Calculated properties

Calculations on Pb4Ge3Sn (R3m, rhombohedral) with r2SCAN+SOC yield a density of electronic states g(E) within roughly 0.2 eV on either side of the Fermi level of 0.160 states/eV per atom. In the lab, ZrZn2 (Fd-3m) shows a formation enthalpy of -148 kJ/mol (298 K). Calculations on ZrZn2 (P6_3/mmc, hexagonal) with optB86b-vdW yield a ΔEf of -0.25 eV per atom. With SevenNet-0 (machine-learned potential), we obtain for Ta3Nb2N5 (P-6m2) a stiffness matrix element C44 of 144.0 GPa, a Voigt-Reuss-Hill Poisson ratio ν_VRH of 0.301, an isotropic aggregate VP of 6.669 km s⁻¹, a S-wave velocity of the polycrystalline material of 3.557 km s⁻¹ and a Debye temperature from elastic constants of 531.8 K. Calculations on NaAuH2 (R-3m, rhombohedral) with LDA (remark: doubtful: it relaxed to a cell whose proportions differ from the given one's by over 8%) yield a bulk modulus of 35 GPa. Experiment gives Ca2CdTeO6 (P21/c) a band gap of 3.9 eV (powder, diffuse reflectance). Calculations on Ca2CdTeO6 (R3) with PBEsol yield a computed energy gap of 2.05 eV. Calculations on Sr4PtAu (P4/mmm) with PBEsol yield a bulk modulus of 31 GPa. Calculations on Ra2LaRuO6 (Fm-3m) with r2SCAN (remark: not the ground state) yield a ΔEf of -2.60 eV per atom. Calculations on SrRu2GeP (I4mm, tetragonal) with PET-OMat-S (machine-learned potential) yield a ΔEf of -0.70 eV per atom. Calculations on MoCdInF6 (P312) with LDA (remark: doubtful: it relaxed to a cell whose proportions differ from the given one's by over 8%) yield a ΔEf of -2.14 eV per atom. Calculations on Ti3TaNb2Mo3Al3 (Cmm2) with TPSS (remark: doubtful: it includes the strain energy of another functional's geometry) yield a TiNbMoAl–TiTaMoAl mixing energy (P4mm endmembers as reference) of 0.266 meV atom⁻¹. As measured, unstrained CdS (sphalerite, F-43m) has a band gap of 2.42 eV (298 K). Calculations on zinc-blende cadmium sulphide (F-43m, cubic) (ε_[001] = -0.5%, uniaxial) with r2SCAN50 yield a computed min. direct gap of 4.579 eV. With PBEsol, we obtain for Y3AlN4 (R3m, rhombohedral) a volume of 16.0 Å3/atom.